Calculations on RuNaF6 [R-3] (under biaxial strain of +0.5% in the (0001) plane) with DFT (r2SCAN) yield an a-axis lattice constant of 5.257 Å, a c-axis length of 14.68 Å, a crystal density of 3.376 g/cm^3, a mean NN distance of 1.919 Å, a shortest Ru nearest-neighbour distance of 1.867 Å and a longest Ru–neighbour distance in the first coordination sphere of 1.867 Å. Measurements on unstrained RuNaF6 (R-3) find a = 5.31, c = 14.77 Å (powder XRD). With hybrid DFT (HSE06), we obtain for AlRu3NbTi [Amm2] a formation energy per atom of -0.9 eV/atom. With DFT (r2SCAN), we obtain for MgHfSiO5 [Cc] (at 4 GPa) a static dielectric constant of 10. Calculations on KFrI2 [R-3m] ((0001) plane strained biaxially by +3%, remaining dimensions unchanged) with DFT (r2SCAN) yield a calculated E_g (direct) of 4.062 eV. With optB88-vdW, we obtain for ordered Ga0.25Al0.75P0.75Sb0.25 [Pmm2] (fixed GaAl3P3As cell) a calculated E_gap of 0.8 eV. Calculations on Sr2LiPO [P4/mmm] with B1WC yield a calculated E_g (direct) of 0.769 eV. With DFT (LDA), we obtain for Ag3CoC6P6 [P-31m] (remark: doubtful: it relaxed to a cell whose proportions differ from the given one's by over 8%) a formation energy per atom of 1.3 eV/atom. With PET-MAD-S 1.6 (machine-learned potential), we obtain for Al2GaB2P5 [R3m] a volume per atom of 17 Å^3/atom.